At the r2SCANh level, RbLi₃TiS₄ (space group I222) shows a total magnetic moment per atom of 0.0 μ_B/atom. According to HSE, Ar₄CsKTe (space group R3m) has a computed direct band gap of 2.43 eV. At the r2SCAN+rVV10 level, Tl₃NbS₄ (space group I4̄3m) shows a heat of formation of -0.8 eV per atom. At the r2SCAN+U level, La₂MnRhO₆ (space group P2₁/c) shows a mass density of 7.15 g/cm^3. According to r²SCAN, Pa₃Sb₄ (space group I4̄3d) has an atomic volume of 28 A^3/atom. When GdCl3 (P63/m) is measured, the volume is 24.09 Å³/atom (diffraction). At the r2SCAN+rVV10 level, hexagonal GdCl₃ shows an atomic volume of 24 A^3/atom. At the r²SCAN level, FeCr4S8 (space group F-43m) shows a largest local moment of 3.45 Bohr magnetons, a saturation magnetisation μ_0M_s of 0.31 T, a magnitude of the spin polarisation P at the Fermi energy of 68 % and an energetic preference for ferromagnetism over the lowest-lying alternative ordering of -70.1 meV per magnetic atom. According to r²SCAN, MgIrF₇ (space group Imma) has a mass density of 4.32 g/cm^3, an energy relative to competing phases of 9 meV per atom and an E_coh of 4.04 eV per atom. At the HSE level, RbFe(CO₃)₂ (space group R3̄m) shows a total magnetic moment per atom of 0.0 μ_B/atom. According to r2SCAN+rVV10, Na₂PdBr₆ (space group R3̄) has a mass density of 4.32 g/cm^3, an energy relative to competing phases of 7 meV per atom and an E_coh of 2.69 eV per atom. At the r²SCAN level, Dy₄Ni₂InGe₄ (space group C2/m) shows a heat of formation of -0.9 eV per atom. According to r²SCAN, BiMnO3 (space group C2/c) has an atomic volume of 12 A^3/atom. According to HSE, Cs₂NiSe₆ (space group C2/m) has a computed direct band gap of 1.39 eV. At the r²SCAN level, NaMoF₄ (space group C2/c) shows a computed direct band gap of 2.34 eV. At the r²SCAN level, Y₂Ir₃Ga₃ (space group Im3̄m) (nonmagnetic calculation) shows a heat of formation of -0.7 eV per atom. At the r2SCAN+rVV10 level, Na3Mn3BiP2 (space group C2/m) shows an atomic volume of 21 A^3/atom.